## Cu4Co6SO12 (Fmm2, No. 42)
DFT (r2SCAN) results
highest spin magnetic moment among all atomic sites: 2.760 μ_B

## ordered Ge0.125Si0.875 (R3, No. 146)
PET-OMAD-S (machine-learned potential) results
mean atomic volume: 18.3 Å^3/atom

## In5GaN6 (P3m1, No. 156), +0.5% uniaxial strain parallel to [0001]
DFT (PBE) results
computed energy band gap: 0.00 eV

## thallium thiogallate (TlGaS2) (I4/mcm, No. 140), keeping the TlGaSe2 lattice
GW (G0W0 from PBE) results
computed energy band gap: 1.65 eV
expt.: unstrained TlGaS2 (C2/c): band gap = 2.45 eV (direct)

## ThGa2 (I4_1/amd, No. 141), ε_biax = +0.8% in the (001) plane
DFT (r2SCAN) results
(001) out-of-plane strain: -0.425 %

## Ti3AlC (Pm-3m)
DFT (r2SCAN) results
mean atomic volume: 14.5 Å^3/atom

## W4S3Se5 (P3m1)
optB88-vdW results
computed energy band gap: 0.77 eV

## indium(II) sulfide (InS), nanosheet, isotropic in-plane strain of +0.75%
MS2 results
ionization energy: 6.54 eV

## InBN2 (Pmm2, No. 25)
DFT (r2SCAN) results
computed energy band gap: 0.50 eV

## cubic perovskite barium metatitanate
GW (G0W0 from PBEsol) results
computed minimum vertical band gap: 3.307 eV
expt.: band gap = 3.41 eV (thermal gap from high-temperature equilibrium conductivity (above 600 C), conductivity minimum vs PO2)

## Cd4TeSe3 (P-43m)
PET-OMAD-S (machine-learned potential) results
compression modulus: 47 GPa

## ordered Ga0.5In0.5N (R-3m, No. 166)
DFT (LDA) results
remark: doubtful: it includes the strain energy of another functional's geometry
formation energy: -0.11 eV/atom

## PdRuSi (P-62m, No. 189), +2% equibiaxial strain in (0001), other strain components zero
DFT (PBEsol) results
average nearest-neighbour interatomic distance: 2.442 Å
distance from ruthenium to the closest atom in its first coordination shell: 2.390 Å
first-shell Ru bond distance (max.): 2.465 Å

## cesium silicofluoride (Cs2SiF6) (Fm-3m, No. 225), +1% uniaxial strain parallel to [111]
DFT (PBEsol) results
strain energy Es: 0.143 meV atom⁻¹
uniaxial stress (+ tensile, − compressive): 0.185 GPa

## Na2CO3 (P63/mmc)
DFT (PBE) results
mean atomic volume: 12.7 Å^3/atom
expt.: Na2CO3 (C2/m): volume = 11.56 Å³/atom (295 K, diffraction)

## caesium hexachlorogermanate (Cs2GeCl6) (Fm-3m, No. 225), -2.25% equibiaxial strain in (001), other strain components zero
DFT (PBE) results
strain energy Es: 2.915 meV atom⁻¹
avg. in-plane stress (+ = tension): -0.686 GPa

## CoPt2Si6 (P-3m1, No. 164)
DFT (r2SCAN) results
density of states N(E) averaged over approximately EF ± 0.2 eV: 0.162 states/eV per atom

## Nb5C6 (P6_3/mcm, No. 193)
PET-OMat-S (machine-learned potential) results
mean atomic volume: 12.2 Å^3/atom

## WSSe (P3m1, No. 156)
GFN1-xTB (tight binding) results
mean atomic volume: 17.6 Å^3/atom

## Ga2SeS, sheet
PBE+D3(BJ) results
remark: doubtful
EA: 3.69 eV

## TiSn3O8 (Immm), -4.5% uniaxial strain along [100]
PET-MAD-S 1.6 (machine-learned potential) results
remark: without LO-TO splitting
ω_max(Γ): 783 cm⁻¹

## NaYC2O6 (C2, No. 5), +1.6% uniaxial strain parallel to [100]
DFT (PBE) results
mean atomic volume: 12.6 Å^3/atom

## Pt3In (Pm-3m, No. 221), keeping the Ag3In lattice
DFT (PBEsol) results
density of states N(E) averaged over approximately EF ± 0.2 eV: 0.873 states/eV per atom
⟨vF⟩: 3.486 10⁵ m/s

## ordered InAs0.8Sb0.2 (I-4m2, No. 119), shear strain of +0.75% between the [100] and [001] directions
PBE+D4 results
computed energy band gap: 0.00 eV

## niobium(IV) sulfide (NbS2) (R-3m, No. 166)
PBE+D3(BJ) results
lowest q = 0 optical phonon frequency ν_opt (minus sign if imaginary): 227.0 cm⁻¹

## delta-molybdenum mononitride (P6_3mc, No. 186), ε_biax = +2.25% in the (0001) plane
DFT (PBE) results
density of states N(E) averaged over approximately EF ± 0.4 eV: 0.374 states/eV per atom

## AuAlO2 (R-3m)
DFT (PBEsol) results
effective mass of electrons: 0.55 m₀

## Pb2HfNbO6 (P4mm, No. 99), under 9 GPa
revPBE results
total density of states (TDOS) at EF: 0.453 states/eV per atom

## MgS2 (R-3m, No. 166), starting from the R-3m structure
PBE+D3(BJ) results
formation energy: -0.94 eV/atom

## wurtzite gallium mononitride (P6_3mc, No. 186), under 10 GPa
PBE0@PBE results
computed energy band gap: 4.01 eV
expt.: GaN (hexagonal, P63mc) at ambient pressure: band gap = 3.4 eV

## MgTe3 (P-421m)
DFT (PBEsol) results
mean atomic volume: 32.8 Å^3/atom

## arsenous iodide (AsI3) (R-3, No. 148), -1.6% uniaxial strain parallel to [1-100]
rev-vdW-DF2 results
remark: doubtful
hole effective mass mh* harmonically averaged over directions: 0.800 m₀